Calculated properties

compound	space group	case	method	volume per atom (PBE) [Å3/atom]	energy of formation calculated with the PBE functional [eV/atom]	experimental value
Tl2Hg3Se4	C2/c	compare: mixture	PBE	31.75	-0.276	volume 27.26 Å³/atom (293 K, diffraction)